Computed values

| crystal | symmetry | case | method | remark | result | measured |
|---|---|---|---|---|---|---|
| Sc2Rh4CdAl | P4/mmm, #123 | - | r²SCAN | - | atomic volume 16 A^3/atom | - |
| MnCoB2 | Pmc21, #26 | at 8 GPa | r²SCAN | - | near-Fermi-level density of states (DOS, window half-width ≈ 0.2 eV) 0.382 states/eV per atom; spin polarization around the Fermi energy -53.42 %; maximum site-projected spin moment 2.148 Bohr magnetons; orbital moment m_orb of the most strongly magnetic element 0.013 Bohr magnetons | - |
| cubic AlAs | - | - | GW (G₀W₀@PBE) | - | computed band gap E_g 2.1 eV | band gap 2.16 eV (cubic, indirect) |
| SrPt4Sn | F-43m | - | PBEsol | without LO-TO splitting | ω_max(Γ) 219 cm-1 | - |
| FeNi3 | I4/mmm | - | PBEsol | - | net magnetization 1.1 μB per atom | Fe0.25Ni0.75 (Pm-3m): saturation moment per atom 1.22 μB (single crystal, 300 K, atomically ordered, volume magnetization) |
| BaTa4C6 | P4/mmm | - | r²SCAN | - | atomic volume 15 A^3/atom | - |
| IrSi | Pmmn, #59 | - | LDA | - | near-Fermi-level density of states (DOS, window half-width ≈ 0.2 eV) 0.450 states/eV per atom; Fermi velocity averaged over the Fermi surface 5.219 10⁵ m/s | - |
| Cu2GaTiS4 | I-4 | - | MACE-MPA-0 (machine-learned potential) | - | bulk modulus 72 GPa | - |
| Mo3Ru3Ga2 | R3m, #160 | - | r²SCAN | doubtful: the average over energy may be far from the value at the Fermi level itself, and can even change the other way | near-Fermi-level density of states (DOS, window half-width ≈ 0.2 eV) 0.337 states/eV per atom | - |
| Bi2SbTe3 | P-3m1, #164 | - | PET-OMat-S+D3(BJ) (machine-learned potential) | - | formation energy from the elements -0.2 eV per atom | - |
| anti-CdCl2-type Cs2O | - | - | LDA | - | atomic volume 31 A^3/atom | volume 33.10 Å³/atom (diffraction) |
| C8H6O4 | P-1, #2 | - | r2SCAN+D3(BJ) | - | unit-cell parameter b 7.063 Å; c-axis length 7.993 Å; mass per unit volume 1.660 g/cm³; mean NN distance 1.171 Å; minimum distance from C to its nearest neighbors 1.078 Å; d_max from C to its first coordination shell 1.462 Å | - |
| VSe | P63/mmc, #194 | - | TM | not the ground state | net magnetization 1.4 μB per atom | - |
| Mg3Pt4Ga | P4/mmm | - | rMS-RPBEl | - | near-Fermi-level density of states (DOS, window half-width ≈ 0.2 eV) 0.272 states/eV per atom | - |
| PdPbI6 | R-3m, #166 | +1.5% biaxial strain in the (0001) plane, other dimensions held | PBEsol | - | computed band gap E_g 0.0 eV | - |
| HP3-SiS2 | - | at 3 GPa | HSE06 | - | cell parameter a 5.326 Å; c-axis length 8.710 Å; mass per unit volume 2.479 g/cm³; mean NN distance 2.122 Å; minimum distance from S to its nearest neighbors 2.122 Å; d_max from S to its first coordination shell 2.122 Å | SiS2 (I-42d) at ambient pressure: a = 5.42, c = 8.718 Å (X-ray diffraction); SiS2 (Ibam) at ambient pressure: density 2020 kg/m³ (298 K) |
| C4N4O4Ge | P21/c, #14 | - | HSE06+D3(BJ) | - | computed band gap E_g 6.7 eV | - |
| NaCl | R3m, #160 | -3% biaxial strain in the (11-20) plane | r²SCAN | - | cell parameter a 4.360 Å; c-axis length 40.19 Å; mass per unit volume 1.699 g/cm³; mean NN distance 2.654 Å; minimum distance from Cl to its nearest neighbors 2.648 Å; d_max from Cl to its first coordination shell 2.686 Å | unstrained NaCl (rock salt, Fm-3m): density 2.17 g/cm³ |
| Kr | Im-3m, #229 | - | HSE06+D3 | - | computed band gap E_g 8.6 eV | Kr (solid, Fm-3m): band gap 11.7 eV (20 K, optical absorption) |
| BaLaFeRuO6 | P-42c | - | HSE06 | doubtful | computed band gap E_g 0.0 eV | - |
| Hf2Pd3Au4 | C2/m, #12 | +2.4% uniaxial strain along [010], other dimensions held | r2SCAN+D3(BJ)-ATM | - | near-Fermi-level density of states (DOS, window half-width ≈ 0.2 eV) 0.322 states/eV per atom | - |
| monoclinic As2Te3 | - | +1% uniaxial strain along [001] | r2SCAN+D3(BJ) | - | d_max from As to its first coordination shell 2.988 Å; average transverse strain -0.196 % | - |
| hexagonal InGaO3 | - | +3.38% shear strain between [11-20] and [0001] | HLE17 | - | computed band gap E_g 2.4 eV | unstrained InGaO3 (β-Ga2O3 type, C2/m): band gap 3.3 eV (approximate) |
| PbZn4S5 | I-4m2, #119 | - | r²SCAN | - | mass per unit volume 4.735 g/cm³; mean NN distance 2.391 Å; cell parameter a 3.892 Å; c-axis length 29.12 Å; avg. 1NN shell distance (S site) 2.346 Å | - |
| NbSiSe | P4/nmm, #129 | -1.6% biaxial strain in the (001) plane | HSE06+D3(BJ) | - | computed band gap E_g 0.0 eV | - |
| NiIr2Si2 | P-3m1 | on the lattice of RuIr2Si2 | PET-OMat-S (machine-learned potential) | - | Hill-averaged shear modulus G_H 58.57 GPa; isotropic Young's modulus in the Voigt–Reuss–Hill (VRH) scheme 157.9 GPa; C11 265.9 GPa; C12 157.1 GPa; C13 108.1 GPa; C33 279.6 GPa | - |
| Ti4Ag3Au5 | I4mm, #107 | I4mm order with 60% unlike pairs | r²SCAN | - | atomic volume 17 A^3/atom | - |
| HfRhCuZn | I-4m2, #119 | - | PBEsol | - | atomic volume 15 A^3/atom | - |
| SrGeBr6 | Fm-3m, #225 | - | PBEsol+D3(BJ)-ATM | without LO-TO splitting | ω_max(Γ) 213 cm-1 | - |
| Sn3Cl2Br4 | P-3m1, #164 | - | LDA | - | median optical transition energy 4.790 eV | - |
| NiPtTe10 | C2/m, #12 | -1% biaxial strain in the (001) plane | PBEsol+DMFT | - | largest persistent d-electron local moment in the paramagnet 0.102 Bohr magnetons; largest equal-time local magnetic moment of any d shell 1.017 Bohr magnetons; quasiparticle mass renormalization 1.065 | - |
| Ta2RuPt | Cmmm, #65 | +0.8% uniaxial strain along [001] | r2SCAN-L | - | near-Fermi-level density of states (DOS, window half-width ≈ 0.2 eV) 0.539 states/eV per atom | - |